GGA-PBE run on VSSe, sheet, on the lattice of MoSSe finished: ionization potential = 5.73 eV
HSE run on cubic silver(I) oxide, under biaxial strain of -0.5% in the (001) plane finished: calculated smallest direct gap = 1.225 eV; vs experiment: unstrained Ag2O (Pn-3m): band gap 1.2 eV (300 K)
PET-OMat-S (machine-learned potential) run on ScInYGaN4 (space group P2/m, #10) finished: E_form = -0.80 eV/atom
GGA-PBEsol run on AlB2-type ScB2 (space group P6/mmm), +2% uniaxial strain along [11-20] (remark: without LO-TO splitting) finished: highest phonon wavenumber at q = 0 (without LO–TO splitting) = 772 cm⁻¹
MACE-MPA-0 (machine-learned potential) run on HfNbTi2O8 (space group Pmmm, #47), pressurized to 4 GPa finished: cell volume per atom = 11.4 Å^3/atom
HSE06@PBE run on wurtzite magnesia (space group P63mc, #186), under biaxial strain of -2% in the (10-10) plane finished: calculated smallest direct gap = 5.023 eV; vs experiment: unstrained MgO (rock-salt, Fm-3m): band gap 7.8 eV (approximate)
r²SCAN run on PbHgF3 (space group R3c, #161) (remark: doubtful: it includes the strain energy of another functional's geometry) finished: E_form = -1.81 eV/atom
GGA-PBE run on LaYAl4 (space group F-43m) finished: cell volume per atom = 21.5 Å^3/atom
GGA-PBE run on cadmium metastannate (CdSnO3) (space group R32, #155) (remark: doubtful) finished: hole conductivity effective mass (directional harmonic mean) = 1.705 m_e
DFT-LDA run on MgSnS2 (space group P4/nmm, #129) finished: hole conductivity effective mass (directional harmonic mean) = 1.089 m_e
GGA-PBE run on Mg5S2Se2Te (space group I-4m2, #119) finished: E_form = -1.22 eV/atom
GGA-PBEsol run on TiNbRu2 (space group P4/mmm, #123) finished: cell volume per atom = 14.7 Å^3/atom
GGA-PBE run on IrPdSi2 (space group Pmn21, #31), under biaxial strain of -1.5% in the (001) plane finished: calculated electronic band gap = 0.00 eV
rev-vdW-DF2 run on Sb4NI (space group P3m1, #156), at the lattice parameters of As4NI finished: average nearest-neighbour interatomic distance = 2.698 angstrom, ⟨d_NN⟩ (Sb site, 3-fold coordination) = 2.708 angstrom
GGA-PBEsol run on MgZnTe2 (space group P3m1, #156) finished: density ρ = 4.675 g/cm3, average nearest-neighbour interatomic distance = 2.680 angstrom, unit-cell edge length a = 4.400 angstrom, lattice parameter c = 21.91 angstrom, ⟨d_NN⟩ (Te site, 4-fold coordination) = 2.711 angstrom
GGA-PBEsol run on SnGe2Se3 (space group P3m1, #156) finished: softest optical mode frequency at q = 0 (negative if unstable) = 49.13 cm⁻¹
HSEsol run on SnSiO4 (space group Cmmm, #65) finished: calculated smallest direct gap = 3.572 eV
vdW-DF-C09 run on LuLaTe6 (space group Amm2), -2.4% uniaxial strain along [100] finished: near-Fermi-level density of states (DOS, window half-width ≈ 0.2 eV) = 0.251 states/eV per atom
r²SCAN run on K4AgAuBi2 (space group C2/m, #12) (remark: doubtful) finished: average electron effective mass = 0.37 m_e
LAK run on fluorite-type stannic oxide finished: cell volume per atom = 11.1 Å^3/atom; vs experiment: SnO2 (P42/mnm): volume 11.91 Å³/atom (diffraction)
GGA-PBE run on HfMoS4, nanosheet finished: work function Φ = 6.15 eV
revPBE run on Mn2PCl (space group P3m1, #156), ferromagnetically ordered finished: near-Fermi-level density of states (DOS, window half-width ≈ 0.2 eV) = 0.744 states/eV per atom, mean magnitude of the group velocity on the Fermi surface = 1.623 10⁵ m/s, spin polarization near E_F = -56.81 %, maximum site-projected spin moment = 3.646 μB
LAK run on BiTaTe4 (space group P-6m2, #187) finished: near-Fermi-level density of states (DOS, window half-width ≈ 0.2 eV) = 0.799 states/eV per atom
GGA-PBE run on Au2In (space group Amm2, #38), under biaxial strain of +3% in the (001) plane finished: unit-cell edge length a = 4.528 angstrom, b = 3.447 angstrom, lattice parameter c = 15.49 angstrom, density ρ = 13.97 g/cm3, average nearest-neighbour interatomic distance = 2.899 angstrom, shortest Au–neighbor distance in the first coordination shell = 2.853 angstrom